Computed values

1. zincblende SiGe, [110] axis strained uniaxially by +0.5%: MS0 calculated lowest direct band-gap energy E_dir 2.651 eV
2. Li5AlO4 (P2/m): SevenNet-l3i5 (machine-learned potential) cell volume per atom 8.1 Å³/atom [experimental value: Li5AlO4 (Pmmn): volume = 9.36 Å³/atom (diffraction)]
3. CaMgO₂ (R3̄m, #166), -1.6% biaxial strain parallel to (0001): PBEsol cell volume per atom 11.1 Å³/atom
4. Be₂Cs₂BrCl₅ (Cm, #8): r²SCAN maximum zone-centre vibrational frequency of the computational cell 625.0 1/cm, mixing energy relative to CsBeCl₃ and CsBeBr₃ in the C2/m structure 4.638 meV per atom
5. BaZn3Ga (I4mm): r2SCAN+SOC (remark: doubtful: it includes the strain energy of another functional's geometry) formation energy per atom -0.29 eV per atom
6. Ga₃NiLa₄ (Pmm2, #25): r²SCAN cell volume per atom 26.4 Å³/atom
7. Sn₂CaSrTe₂S₂ (P2/m, #10): r²SCAN orientationally averaged effective hole mass (harmonic average) 0.295 m_0, maximum zone-centre vibrational frequency of the computational cell 223.5 1/cm
8. CaCd2Sb2 (P-3m1), at 8 GPa: r²SCAN (remark: doubtful) static k value 18.3
9. ScCaTeSe (R3m, #160), fixed CaYTeSe cell: HSE06 calculated band-gap energy 0.00 eV
10. AlIn₄N₃Sb₂ (Cm, #8): PET-OMat-S (machine-learned potential) cell volume per atom 21.8 Å³/atom
11. BeO (P63/m), at 6 GPa: PBEsol (remark: without LO-TO splitting) highest Γ-point phonon frequency 1084 1/cm [experimental value: BeO (bromellite, P63mc) at ambient pressure: highest zone-centre phonon = 1097 cm⁻¹ (Raman)]
12. Ca2La4Pd5Pt (I4/mmm): r²SCAN average DOS within approximately ±0.4 eV of the Fermi level 0.556 states/eV per atom, maximum zone-centre vibrational frequency of the computational cell 192.1 1/cm, mixing energy relative to CaLa₂Pd₃ and CaLa₂Pt₃ in the P4/mmm structure -6.397 meV per atom
13. GeSiO₄ (Cmmm, #65), shear strain of +1.5% between the [001] and [100] directions: PET-OMat-S+D3(BJ) (machine-learned potential) strain energy per atom 1.301 meV per atom, tangential stress 3.173 GPa
14. ZnIr₂Zr (P4/mmm, #123), +0.75% biaxial strain parallel to (110): PBEsol calculated band-gap energy 0.00 eV
15. NaCl-type hafnium monocarbide, +2% biaxial strain parallel to (111): PBEsol average DOS within approximately ±0.2 eV of the Fermi level 0.148 states/eV per atom, strain energy per atom 15.95 meV per atom, mean in-plane normal stress in the tension-positive convention 10.17 GPa
16. SnMgPb₂Se₄ (P2/m, #10): PBEsol lowest ω_opt(Γ) (< 0 if imaginary) 38.22 1/cm
17. Sr2Au2HfSe5 (C2/m): PBEsol formation energy per atom -1.11 eV per atom
18. RuCaBa₂Se₆ (I4/m, #87): mBEEF cell volume per atom 28.0 Å³/atom
19. YBa₂O₃F (P4/nmm, #129): r²SCAN electron band mass 0.69 m_0
20. TiAl₂MgO₆ (R3, #146), [0001] axis strained uniaxially by -1.2%: HSE06 cell volume per atom 9.2 Å³/atom
21. SrSnO3 (R-3c): r²SCAN static k value 20.6 [experimental value: SrSnO3 (Pnma): static permittivity = 12 (ceramic)]
22. BiCdBaH (P3m1, #156): PBEsol c13 20.82 GPa, c33 41.08 GPa, c44 27.65 GPa, Hill-averaged Poisson ratio 0.235, longitudinal wave velocity of the polycrystalline aggregate 3.060 km/s, isotropic aggregate VS 1.800 km/s
23. InAlP2 (P3m1), -2.25% uniaxial strain along [0001], other dimensions held: TASK calculated lowest direct band-gap energy E_dir 2.678 eV [experimental value: Al0.5In0.5P (alloy, F-43m): smallest direct gap = 2.69 eV (film, 5 K)]
24. GeSi₁₀C (P3m1, #156), +0.75% biaxial strain parallel to (112̄0): GFN1-xTB (tight binding) (remark: without LO-TO splitting) highest Γ-point phonon frequency 638 1/cm